Calculated properties

* MgZnO2 (space group Cm), +0.8% biaxial strain in the (001) plane: HSE06@PBE calculated E_gap 3.63 eV [measured: MgZnO2 (alloy, P63mc): band gap 4.5 eV (film)]